Simulation summary

a (001)-oriented GaIrGe2 surface (space group Cmcm) (11.7 Å slab) was studied in r²SCAN+SOC, where its surface energy equals 0.79 J/m².
InGa3Al2Te6 (space group Cm) was studied in SevenNet-l3i5+D3(BJ) (machine-learned potential), where its formation energy equals -0.31 eV per atom.
a (110)-oriented BiFeBa2O6 surface (space group Fm-3m) (8.7 Å slab) was studied in r²SCAN (remark: not the ground state), where its largest spin moment on one atom equals 3.971 μB.
Within r²SCAN, IrSi (space group P21/c) is found to have a lattice constant a of 4.603 Å, a lattice constant b of 4.537 Å, a lattice constant c of 5.762 Å, a density of 13.26 g/cm³, a mean distance to the nearest neighbour of 2.395 Å and a β of the conventional cell of 113.5 °. As measured, IrSi (Pnma) has a density of 13.1 g/cm³.
Within rVV10, a two-dimensional (2D) nanosheet of PtSnVS6 (space group Cm) (1 layer thick) is found to have a cleavage energy of 0.41 J/m².
W substituting for Zr (next to 4 Hf, 4 Zn and 4 Zr) in HfZr4Zn3 (space group P4/mmm) (1 in 16) was studied in LDA, where its density of states within about 0.4 eV of the Fermi level equals 0.822 states/eV per atom.
Within SG4, an arsenic substitutional on tellurium in InAgSeTe (space group R3m) (substitution level 1/7) (remark: doubtful: it includes the strain energy of another functional's geometry) is found to have a substitution energy of 0.66 eV.
A neutral vacancy on the oxygen sublattice (next to 1 Mn and 2 Ti) in MnTiO4 (space group Cccm) (36-atom simulation cell) was studied in HISS (remark: doubtful), where its calculated widest gap near the Fermi level equals 2.249 eV.
A tin substitutional on gallium in GaCdSbTe (space group R3m) (substitution level 1/7) was studied in r²SCAN (remark: doubtful), where its substitution energy equals 0.96 eV.
Within r²SCAN, the (001) surface of TiNb4C4 (space group I4/m) (4.4 Å film) is found to have a mean distance to the nearest neighbour of 2.112 Å, a distance between the film's outermost nuclei of 2.420 Å and a shortest distance between two atoms of 2.099 Å.
Within PBEsol, CuRu5W2 (space group Amm2) is found to have a density of states within about 0.4 eV of the Fermi level of 0.759 states/eV per atom.
Within PET-OMAD-S (machine-learned potential), InAg4Sc5 (space group P4/mmm) is found to have a shear modulus (Hill average) of 30.80 GPa, a Young's modulus (Hill average) of 82.10 GPa, an elastic constant C11 of 102.3 GPa, an elastic constant C12 of 71.01 GPa, an elastic constant C13 of 72.72 GPa and an elastic constant C33 of 98.16 GPa.
Zn4P2SbAs5 (space group Cm) was studied in SG4 (remark: doubtful: it includes the strain energy of another functional's geometry), where its formation energy equals 0.03 eV per atom.
Within rev-vdW-DF2, a two-dimensional (2D) nanosheet of ScSCl (space group Pmmn) (1 layer thick) is found to have a cleavage energy of 0.23 J/m².
Within PBEsol, an arsenic substitutional on selenium (next to 4 Ca) in MgCa2BaSe4 (space group Cmcm) (substitution level 1/16) is found to have a net spin moment of the cell of 1 μB and a largest spin moment on one atom of 0.499 μB.
Ag3NaK2C6N6 (space group P-31m) was studied in HSE06, where its lattice constant a equals 7.215 Å and its lattice constant c equals 8.556 Å. As measured, it has a = 7.051, c = 8.577 Å (diffraction).
Within PBEsol+DMFT, a (10-10)-oriented Ni2Si surface (space group P-62m) (5.5 Å slab) is found to have a largest lasting moment of a d shell in the paramagnet of 0.162 μB, a largest instantaneous moment of a d shell of 0.986 μB and a mass enhancement of the quasiparticles of 1.431.
A two-dimensional (2D) nanosheet of α-MgCl2 (1 layer thick) was studied in LDA, where its mean electron effective mass equals 0.38 electron masses.
Neutral germanium on the magnesium site (site 2 of 3) in InMg4Sr2Ge3 (space group P-4m2) (30-atom host supercell, chemical potentials taken from the elemental phases) was studied in PET-OMAD-S (machine-learned potential), where its formation energy equals 0.96 eV.
Au3Ir2Hf3 (space group P-62m) was studied in r²SCAN, where its lattice constant a equals 7.305 Å and its lattice constant c equals 3.162 Å.
A neutral vacancy on the palladium sublattice (site 2 of 2) in AuPd3Mg4 (space group R-3m) (32-atom simulation cell) was studied in HSE06, where its density of states within about 0.4 eV of the Fermi level equals 0.303 states/eV per atom.
a (100)-oriented Sc5AsSe5 surface (space group C2/m) (11.4 Å slab) was studied in mBEEF (remark: doubtful: it includes the strain energy of another functional's geometry), where its surface energy equals 1.21 J/m².
The neutral lithium interstitial in Sr4P2ClBr (space group P2/m) (32-atom simulation cell) was studied in HSE06, where its calculated widest gap near the Fermi level equals 2.044 eV and its calculated gap between filled and empty levels equals 0.000 eV.
Within r²SCAN, Pt substituting for Sn in D019 Fe3Sn (space group P63/mmc) (1 in 6) (remark: doubtful) is found to have a net spin moment of the cell of 47.8 μB.